Compound; Symmetry; System; experiment; Theory; Remark; Result
cubic Ca3NbO4; Pm-3m; -; -; DFT-PBE; doubtful; average DOS within approximately ±0.4 eV of the Fermi level 0.390 states/eV per atom
HfZrTi2Si4; Pm; In substituting for Si (site 3 of 4), 25% In; -; PW91; -; average DOS within approximately ±0.4 eV of the Fermi level 0.512 states/eV per atom
ZrTiP2Cl2; Pm; -; -; MACE-MPA-0+D3(BJ) (machine-learned potential); -; "modulus of rigidity (Hill average) 12.29 GPa; Hill-averaged Young's modulus 31.72 GPa; νH 0.290"
Zn5S3Se2; Cm; Ga substituting for Zn (site 3 of 5), 10% Ga; -; DFT-PBEsol; -; "theoretical maximum gap around the Fermi energy 1.025 eV; theoretical energy gap between occupied and unoccupied states 0.000 eV"
marcasite-type RuTe2; Pnnm; Fe_Ru defect, 1 out of 8; -; DFT-PBE; doubtful; ΔE_sub 0.49 eV
monoclinic Cd2Zn3S5; Cm; -; -; DFT-PBEsol; -; "lattice parameter a 6.766 Å; unit-cell parameter b 3.906 Å; cell length c 16.33 Å"
trigonal Mo4S7Se; P3m1; -; -; DFT-PBE; -; "theoretical maximum gap around the Fermi energy 0.595 eV; theoretical energy gap between occupied and unoccupied states 0.595 eV"
TiPtSi2; Pmn21; -; -; DFT-PBE; doubtful: it includes the strain energy of another functional's geometry; enthalpy of formation -0.56 eV atom⁻¹
TaWS4; Pmma; sheet, 1 layer; -; PBE+D3(BJ); -; average DOS within approximately ±0.2 eV of the Fermi level 0.411 states/eV per atom
calcite-type ZnCO3; -; -; volume 9.39 Å³/atom (diffraction); PET-OMAD-S (machine-learned potential); -; cell volume per atom 9.3 Å3/atom
rhombohedral Sc2AlGaO6; R3; -; -; MACE-MPA-0 (machine-learned potential); -; cell volume per atom 10.5 Å3/atom
trigonal Cd4GeSiO8; P3m1; F_O defect (site 3 of 4), doped with 6.25% fluorine; -; vdW-DF-cx; -; "theoretical maximum gap around the Fermi energy 0.750 eV; theoretical energy gap between occupied and unoccupied states 0.000 eV"
Cs2AgInCl6 double perovskite; Fm-3m; -; -; RPBE; -; ω_max(Γ) of the simulation cell 247.0 cm-1
ZrSiO4; -; thin film exposing the (110) face, ≈9 Å thick, O → S substitution at the outermost O sites; -; HSE06@PBE; -; ionization potential (IP) 7.07 eV
monoclinic Si5C3Ge2; Cm; -; -; MACE-MPA-0 (machine-learned potential); -; ΘD (elastic) 539.9 K
tetragonal Ni6SiSe2; I4mm; (100)-oriented surface, 3.5 Å thick film; -; DFT-PBEsol; -; theoretical bandgap 0.00 eV